Computed values

Formula	Symmetry	System	lab value	Functional	Remark	Result
tetragonal Sr4Hf3RuO12	P4/mmm	-	-	SevenNet-0 (machine-learned potential)	-	Voigt–Reuss–Hill shear modulus 84.11 GPa; isotropic Young's modulus in the Voigt–Reuss–Hill (VRH) scheme 215.1 GPa; stiffness matrix element C11 309.2 GPa; stiffness matrix element C12 86.19 GPa; stiffness matrix element C13 88.07 GPa; stiffness matrix element C33 316.1 GPa
orthorhombic MnFeCd	Pnma	-	-	PBEsol	-	lowest zone-centre optic mode frequency (negative when imaginary) 55.01 cm⁻¹
rhombohedral Pb3Cu2SSe4	R3m	-	-	r2SCAN	-	enthalpy of formation -0.35 eV/atom
BaIr2BAs	I4mm	+5.4% shear strain between [110] and [001]	-	r²SCAN+rVV10	-	density of states within about 0.2 eV of the Fermi energy 0.273 states/eV per atom
cubic Cr3Ni	Pm-3n	-	-	PBEsol	-	B_0 271 GPa
monoclinic Ag2ZnSnS3Te	Cm	-	-	SG4	-	enthalpy of formation -0.26 eV/atom
monoclinic Sr2IrO4 (distrontium iridium tetroxide)	P2/m	-	Sr2IrO4 (tetragonal layered perovskite, I41/acd): ordered moment 0.208 μB (single crystal, for Ir, 4 K, single-crystal neutron diffraction)	optB88-vdW	-	density of states within about 0.2 eV of the Fermi energy 0.503 states/eV per atom; spin polarization ratio near the Fermi energy -78.32 %; maximum spin magnetic moment on a single atom 0.540 μB
tetragonal MnSn2 (manganese distannide)	I4/mcm	-	formation enthalpy -27.4 kJ/mol (tetragonal, 298 K)	HSE06	doubtful: it includes the strain energy of another functional's geometry	enthalpy of formation 0.19 eV/atom
BaZrPd2Sb2	P-3m1	-	-	r2SCAN	-	enthalpy of formation -0.98 eV/atom
trigonal ZrCo2As2	P-3m1	on the lattice of ZrCo2P2	-	MGGAC	doubtful: the average over energy may be far from the value at the Fermi level itself, and can even change the other way	density of states within about 0.2 eV of the Fermi energy 0.796 states/eV per atom
orthorhombic TiTaRe3	Fmm2	-2.4% biaxial strain in the (001) plane	-	mBEEF	-	density of states within about 0.2 eV of the Fermi energy 0.594 states/eV per atom
monoclinic CaNbVO6	Cm	-	-	r2SCAN	doubtful: two programs disagree under PBEsol	R(589 nm) 17.07 %; extinction coefficient at 193 nm 1.257
tetragonal Nb2Cu3	I4/mmm	-	-	PET-OMat-S (machine-learned potential)	without LO-TO splitting	highest optical phonon frequency at Γ 215 cm⁻¹
tetragonal Zr3V2C3N2	I4/mmm	-	-	MACE-MPA-0 (machine-learned potential)	without LO-TO splitting	highest optical phonon frequency at Γ 671 cm⁻¹
RuPt2AgCu4	R-3m	-	-	TM	-	magnetization M 0.26 Bohr magnetons per atom
tetragonal ordered GaP0.5As0.5	P4/mmm	on the lattice of In2PAs	-	r2SCAN	-	avg. NN distance r_NN 2.796 Å; average distance from the Ga site to its 6 nearest neighbors 2.797 Å
monoclinic Zn2LaAuTe4	P2/m	at 4 GPa	-	PBEsol	doubtful: the cells may differ in a second way, such as a distortion that only some of them made, so their differences needn't come from the stated change	density of states within about 0.2 eV of the Fermi energy 0.193 states/eV per atom
orthorhombic ZrBi2	Pnma	-	-	LDA	-	density of states within about 0.4 eV of the Fermi energy 0.384 states/eV per atom
tungstenite (tungsten(IV) sulfide)	P6_3/mmc	+3.6% shear strain between [11-20] and [1-100]	-	rVV10	doubtful	electron band mass 0.57 m₀
monoclinic In2Ga2Te3Se3	Cm	-	-	PBEsol+D3	doubtful: the gap is so narrow that the bands may be inverted	electron band mass 0.09 m₀
rhombohedral Sc2NbMo3	R-3m	-	-	HSE06	-	calculated bandgap energy 0.00 eV
monoclinic ordered CrBr3.5Cl0.5	Cm	-	-	PBEsol+DMFT	-	long-time d-shell moment in the paramagnet (maximum over sites) 3.033 μB; instantaneous d-shell moment (maximum over sites) 3.260 μB
trigonal ordered In0.5Ga0.5N	P-3m1	-	-	PBEsol	-	optical absorption threshold at 10 per micron 2.890 eV; R(589 nm) 29.55 %; 589 nm refractive index 3.367; extinction coefficient at 589 nm 0.215; 193 nm refractive index 1.682; extinction coefficient at 193 nm 2.346
cubic BaTlO3	Pm-3m	-	-	SCAN	-	enthalpy of formation -1.52 eV/atom